First-principles data

Within rev-vdW-DF2, monoclinic H2FeO2 (space group C2/m) (at the lattice parameters of H2MnO2) is found to have an average nearest-neighbor distance ⟨d_NN⟩ of 1.212 Å and an average distance from the Fe site to its 6 nearest neighbors of 2.156 Å.

Within TM, tetragonal MnCu4ZnAlGa (space group P4/mmm) (at the lattice parameters of MnCu4ZnInGa) is found to have a DOS within ~0.2 eV of E_F of 0.356 states/eV per atom, a spin polarisation in the vicinity of the Fermi level of -20.79 % and a largest local spin magnetic moment μ_spin of 3.542 μ_B.

Within HSE06, tetragonal Sr2ZrPt3Sb4 (space group P-4m2) (biaxially strained by +2.4% in the (001) plane, cell otherwise fixed) is found to have a computed electronic band gap of 0.00 eV.

tetragonal Co6PtPd (space group P4/mmm) was studied in LDA, where its magnetic moment equals 1.39 Bohr magnetons per atom.

Within r²SCAN, cubic perovskite potassium niobate (+1% axial strain in the [001] direction) is found to have an optical transition energy (median) of 5.448 eV, an energy difference ΔE with respect to the unstrained lattice of 1.406 meV per atom and a longitudinal stress in uniaxial tension (+) or compression (−) of 3.780 GPa.

orthorhombic CsLaCdTe3 (space group Cmcm) (-0.75% axial strain in the [100] direction) was studied in HSE06, where its length of lattice vector a equals 4.652 Å, its lattice constant b equals 17.27 Å, its unit-cell edge length c equals 12.27 Å, its crystal density equals 5.167 g/cm3, its average nearest-neighbor distance ⟨d_NN⟩ equals 3.083 Å and its shortest Cd nearest-neighbour distance equals 2.812 Å. As measured, CsLaCdTe3 (Cmcm) has a = 4.639, b = 16.702, c = 12.168 Å (293 K, diffraction, on the paper's own axes). As measured, unstrained CsLaCdTe3 (orthorhombic, Cmcm) has a density of 5.404 g/cm³ (calculated from X-ray cell).

rhombohedral EuPtAl2 (space group R3m) was studied in PBEsol, where its average electron speed at the Fermi level equals 1.957 10⁵ m/s, its spin polarisation in the vicinity of the Fermi level equals 65.11 %, its G_VRH equals 39.27 GPa, its Young's modulus (Voigt–Reuss–Hill average) equals 99.78 GPa, its largest local spin magnetic moment μ_spin equals 6.734 μ_B and its energy relative to the Cmcm phase equals 107.1 meV per atom.

tetragonal ordered MgSn0.5Si0.5N2 (space group I-42m) (+0.5% axial strain in the [001] direction) was studied in vdW-DF2, where its strong-absorption edge at α = 10 × 10⁴ cm⁻¹ equals 3.474 eV, its reflectance (589 nm) equals 18.58 %, its real part of the complex refractive index at 589 nm equals 2.514, its extinction coefficient at 589 nm equals 0.051, its real part of the complex refractive index at 193 nm equals 2.350 and its extinction coefficient at 193 nm equals 0.965.

monoclinic Cu2ZrS3 (space group Cc) was studied in PBEsol, where its crystal density equals 4.514 g/cm3, its average nearest-neighbor distance ⟨d_NN⟩ equals 2.285 Å, its length of lattice vector a equals 6.529 Å, its lattice constant b equals 11.19 Å, its unit-cell edge length c equals 6.718 Å and its β (conventional cell) equals 109.4 degrees.

Within r2SCAN-L, trigonal strontium nickel niobate (space group P-3m1) is found to have a hole conductivity effective mass (directional harmonic mean) of 1.114 m0 and a largest local spin magnetic moment μ_spin of 1.613 μ_B.

hexagonal NbAu2 (space group P6/mmm) (+1% biaxial strain parallel to (0001)) was studied in HSE06 (remark: doubtful), where its average electron speed at the Fermi level equals 8.490 10⁵ m/s.

Within vdW-DF2, rhombohedral HfWTi3C5 (space group R3m) (external pressure of 6 GPa) is found to have a DOS within ~0.2 eV of E_F of 0.261 states/eV per atom.

Within PBEsol, tetragonal VWFe2Co8 (space group P-4m2) (remark: doubtful) is found to have a volume of 11.1 A^3/atom.

Within PBEsol, rhombohedral Hg7S2Te5 (space group R3m) (external pressure of 1.5 GPa) is found to have a volume of 30.9 A^3/atom.

TaSe2 (space group R-3m) (on the lattice of TaS2) was studied in HSE06+D3(BJ), where its DOS within ~0.2 eV of E_F equals 0.356 states/eV per atom.

Ba2FeTaO6 (space group Fm-3m) (spins 120° spiral) was studied in HSE06, where its computed electronic band gap equals 2.83 eV.